{"formula": "Ga₂InB₃N₆", "sg": "P3m1, #156", "xc": "r2SCAN meta-GGA", "remark": "doubtful: it includes the strain energy of another functional's geometry", "heat of formation [eV per atom]": -0.3}
{"formula": "Zn₃CaO₄", "sg": "P3m1, #156", "xc": "LAK", "remark": "doubtful: it includes the strain energy of another functional's geometry", "heat of formation [eV per atom]": -2.0}
{"formula": "Ga₃Cr₂Er", "sg": "Cmcm, #63", "xc": "DFT (PBE)", "V/N [A^3/atom]": 17}
{"formula": "Al₃In₅N₄P₄", "sg": "P3m1, #156", "case": "under biaxial strain of +3% in the (0001) plane", "xc": "DFT (PBE)", "V/N [A^3/atom]": 20}
{"formula": "GaCu₂Ag₃Ni₂", "sg": "Pmmm, #47", "case": "-3% biaxial strain parallel to (001), zero out-of-plane strain", "xc": "PET-OMat-S (machine-learned potential)", "strain energy per atom [meV atom⁻¹]": 22.68, "⟨σ∥⟩ (tension positive) [GPa]": -9.319}
{"formula": "ZnN₄H₈Br₂", "sg": "C2/m, #12", "case": "under biaxial strain of -1% in the (001) plane", "xc": "HSE06@PBE", "calculated energy band gap [eV]": 5.8}
{"formula": "GaB₃P₄", "sg": "P4̄3m, #215", "xc": "PET-OMAD-S (machine-learned potential)", "hardness (Vickers, empirical estimate) [GPa]": 14.32, "isotropic aggregate VP [km s⁻¹]": 8.683, "transverse elastic wave velocity in the polycrystal [km s⁻¹]": 5.219, "elastic Debye temperature θD [K]": 722.2}
{"formula": "CoCdS₂", "sg": "R3m, #160", "xc": "optB88-vdW", "net magnetization [μB/atom]": 0.5}
{"formula": "ordered MgSe₀.₄Te₀.₆", "sg": "C2/m, #12", "case": "+1.12% [100]/[010] shear strain", "xc": "DFT (PBE)", "average nearest-neighbor distance ⟨dNN⟩ [angstrom]": 2.798, "smallest first-neighbour distance of magnesium [angstrom]": 2.719, "distance from magnesium to the furthest atom in its first coordination sphere [angstrom]": 3.059}
{"formula": "WMoSe4", "sg": "Pmmn", "case": "-0.5% biaxial strain in the (010) plane", "xc": "PBE+D3(BJ)", "hole conductivity effective mass (directional harmonic mean) [m₀]": 0.924, "strain energy per atom [meV atom⁻¹]": 0.764, "⟨σ∥⟩ (tension positive) [GPa]": -1.154}
{"formula": "ordered Sn₁.₅Si₁.₅Pb₂", "sg": "Cm, #8", "xc": "r²SCAN+rVV10", "remark": "doubtful: it includes the strain energy of another functional's geometry", "heat of formation [eV per atom]": 0.3}
{"formula": "ordered In₀.₅Al₀.₅P", "sg": "R3m, #160", "case": "under uniaxial strain of +2.4% in the [112̄0] direction, other dimensions fixed", "xc": "r2SCAN meta-GGA", "calculated min. direct gap [eV]": 1.750, "observed": "In0.5Al0.5P (alloy, F-43m): smallest direct gap 2.61 eV (film, 6e+17 carriers per cm³, p-type cladding layer in laser structure, photoreflectance)"}
{"formula": "NiAl7", "sg": "Cmmm", "xc": "DFT (PBE)", "electronic DOS in a window of about ±0.2 eV centered on the Fermi energy [states/eV per atom]": 0.388}
{"formula": "SnIn₄", "sg": "C2/m, #12", "case": "under biaxial strain of -1.5% in the (001) plane", "xc": "DFT (PBE)", "electronic DOS in a window of about ±0.2 eV centered on the Fermi energy [states/eV per atom]": 0.456, "⟨σ∥⟩ (tension positive) [GPa]": -1.002}
{"formula": "NiScP", "sg": "F4̄3m, #216", "xc": "DFT (PBEsol)", "calculated energy band gap [eV]": 0.6}
{"formula": "CdMgSTe", "sg": "R3m, #160", "case": "under biaxial strain of -0.5% in the (112̄0) plane", "xc": "PBE0@PBE", "calculated min. direct gap [eV]": 2.129}
{"formula": "VSrS₃", "sg": "P6₃/mmc, #194", "xc": "MACE-MPA-0 (machine-learned potential)", "lowest optical phonon frequency at Γ (imaginary shown as negative) [cm^-1]": -118.8}
{"formula": "AlGa₂As₃", "sg": "I4̄m2, #119", "xc": "DFT (PBEsol)", "calculated energy band gap [eV]": 0.8}
{"formula": "InAl3O6", "sg": "Cm", "case": "-1% biaxial strain in the (001) plane", "xc": "SevenNet-0 (machine-learned potential)", "strain energy per atom [meV atom⁻¹]": 2.029, "⟨σ∥⟩ (tension positive) [GPa]": -2.994}
{"formula": "BeZn3Hg3S7", "sg": "R3m", "xc": "DFT (PBE)", "heat of formation [eV per atom]": -0.5}
{"formula": "A15 PtNb₃", "xc": "LAK", "V/N [A^3/atom]": 18, "observed": "volume 17.16 Å³/atom (diffraction)"}
{"formula": "Mg₄CBr₄", "sg": "I4/mmm, #139", "case": "under 6 GPa pressure", "xc": "PBE+D3", "remark": "doubtful", "hole conductivity effective mass (directional harmonic mean) [m₀]": 0.473}
{"formula": "ZrSi₂O₆", "sg": "C222, #21", "xc": "PBE0@PBE", "calculated energy band gap [eV]": 7.5}
{"formula": "Al₅C₃N", "sg": "P6₃mc, #186", "xc": "DFT (PBEsol)", "effective mass of electrons [m₀]": 0.34}
{"formula": "vanadium-gallium (V₃Ga)", "sg": "Cmmm, #65", "xc": "DFT (PBE)", "V/N [A^3/atom]": 14}
{"formula": "ordered Sn₀.₂Ge₀.₈", "sg": "R3m, #160", "xc": "DFT (PBE)", "V/N [A^3/atom]": 26}
{"formula": "Y6Mn14Fe9", "sg": "Fm-3m", "xc": "DFT (PBE)", "unit-cell edge length a [angstrom]": 11.91}
{"formula": "ordered Si₀.₅Ge₀.₅", "sg": "Ama2, #40", "case": "uniaxial strain ε = +1.6% along [100]", "xc": "PET-MAD-S 1.6 (machine-learned potential)", "remark": "without LO-TO splitting", "highest-frequency Γ mode without LO–TO splitting [cm^-1]": 465, "observed": "Si0.5Ge0.5 (diamond-type random alloy, Fd-3m): highest zone-centre phonon 490 cm⁻¹ (film, 300 K, Raman scattering)"}
{"formula": "ordered Ta₀.₂Nb₀.₈N", "sg": "Cm, #8", "case": "under biaxial strain of +1.5% in the (001) plane", "xc": "r2SCAN meta-GGA", "distance from niobium to the furthest atom in its first coordination sphere [angstrom]": 2.270, "strain perpendicular to the (001) plane [%]": -0.861}
{"formula": "cubic Sn₂K₂O₃", "case": "under biaxial strain of -0.8% in the (111) plane", "xc": "PET-MAD-S 1.6 (machine-learned potential)", "V/N [A^3/atom]": 21, "observed": "unstrained Sn2K2O3 (R-3m): volume 21.28 Å³/atom (diffraction)"}
{"formula": "SnSi₁₁", "sg": "Pmm2, #25", "xc": "PET-OMAD-S (machine-learned potential)", "heat of formation [eV per atom]": 0.0}
{"formula": "cesium lead tribromide (CsPbBr₃)", "sg": "I4/mcm, #140", "xc": "DFT-LDA", "remark": "doubtful: it includes the strain energy of another functional's geometry", "heat of formation [eV per atom]": -1.5}